Task: estimate the r2SCAN meta-GGA result for Nb6PbSi (space group Pm-3).
Answer: mean atomic volume 18 Å³ per atom

Task: estimate the PET-OMat-S (machine-learned potential) result for ScBAl2N4 (space group P-42m).
Answer: mean atomic volume 10 Å³ per atom

Task: estimate the PET-OMat-S (machine-learned potential) result for Al2CoRu (space group P4/mmm).
Answer: mean atomic volume 13 Å³ per atom

Q: What does DFT (PBEsol) give for ordered W0.75Mo0.25 (space group P21/m)?
A: The mean atomic volume is 16 Å³ per atom.

Q: What does rev-vdW-DF2 give for Sb2Ge3O9 (space group P63/m)?
A: The mean atomic volume is 15 Å³ per atom.
Experiment gives it a volume of 14.83 Å³/atom (diffraction).

Task: estimate the DFT (PBE) result for ordered Sn0.75Ge0.25O2 (space group I-42m).
Answer: mean atomic volume 11 Å³ per atom

Q: What does MACE-MPA-0 (machine-learned potential) give for Pb4TeSe3 (space group Pm-3m)?
A: The mean atomic volume is 32 Å³ per atom.

Q: What does r2SCAN meta-GGA give for PbSnS2 (space group Amm2)?
A: The mean atomic volume is 26 Å³ per atom.